With r2SCAN meta-GGA, we obtain for Li2CO3 (space group C2) an average volume per atom of 10.0 Å³/atom. As measured, Li2CO3 (C2/c) has a volume of 9.73 Å³/atom (diffraction).
Calculations on Ti₂Nb₄Al₄C₉ (space group R3̄m) with r2SCAN meta-GGA yield an average volume per atom of 11.0 Å³/atom.
Calculations on K₂IrInH₆ (space group Fm3̄m) with r2SCANh yield an average volume per atom of 13.7 Å³/atom.
With r2SCAN+D4, we obtain for (SCl₂)(POCl₃) (space group P2₁/m) an average volume per atom of 26.6 Å³/atom.
With r2SCAN meta-GGA, we obtain for Sr₂CaIrO₆ (space group P2₁/c) an average volume per atom of 13.8 Å³/atom.
Calculations on Na₂Mn₂Cl₇ (space group C2/m) with r2SCANh yield an average volume per atom of 23.6 Å³/atom.
With r2SCAN meta-GGA, we obtain for BiTi6S8 (space group P-6) an average volume per atom of 17.9 Å³/atom.
Calculations on CaBi₃O₄Te₂ (space group Amm2) with r2SCAN meta-GGA yield an average volume per atom of 20.9 Å³/atom.
Calculations on Cs₄Ba₃Mg₁₀P₁₀ (space group I4/mmm) with r2SCAN meta-GGA yield an average volume per atom of 26.4 Å³/atom.
With r2SCAN meta-GGA, we obtain for VCrH2 (space group C2/m) an average volume per atom of 8.2 Å³/atom.
With DFT (PBE), we obtain for BaYSc₂O₅ (space group P4/mmm) an average volume per atom of 14.3 Å³/atom.
Calculations on Ba₄Mn₃O₉ (space group Imm2) with r2SCAN meta-GGA yield an average volume per atom of 14.8 Å³/atom.
With r2SCAN+rVV10, we obtain for TlGa₃P₄ (space group P4̄3m) an average volume per atom of 21.6 Å³/atom.
Calculations on Na₆(SO₄)₂ClF (space group Fm3̄m) with r2SCAN meta-GGA yield an average volume per atom of 14.0 Å³/atom. In the lab, Na6(SO4)2ClF (Fm-3m) shows a volume of 14.19 Å³/atom (diffraction).
With r2SCAN meta-GGA, we obtain for double perovskite barium lutetium tantalate an average volume per atom of 14.7 Å³/atom.
With r2SCAN meta-GGA, we obtain for UCoNi (space group Cmcm) an average volume per atom of 14.2 Å³/atom.
With r2SCAN meta-GGA, we obtain for Na₂Sr₂Ir₂O₉ (space group P321) an average volume per atom of 12.6 Å³/atom.
With r2SCAN+rVV10, we obtain for Tl₂TiO₃ (space group Pnma) an average volume per atom of 18.6 Å³/atom.
Calculations on HgMnO₃ (space group R3̄c) with r2SCAN+U yield an average volume per atom of 10.7 Å³/atom.
Calculations on Na₂CuPd₂O₄ (space group Cm) with r2SCAN meta-GGA yield an average volume per atom of 11.8 Å³/atom.
Calculations on AgAsP₂S₆ (space group P2₁) with r2SCAN meta-GGA yield an average volume per atom of 23.0 Å³/atom.
With r2SCAN meta-GGA, we obtain for La2FeMoO6 (space group P21/c) an average volume per atom of 12.7 Å³/atom.
Calculations on Zn4TeS3 (space group P-43m) with r2SCAN+rVV10 yield an average volume per atom of 21.4 Å³/atom.
With DFT (PBE), we obtain for Mg₃Pd (space group Fm3̄m) an average volume per atom of 18.4 Å³/atom. As measured, Mg3Pd (P63cm) has a volume of 19.39 Å³/atom (293 K, diffraction).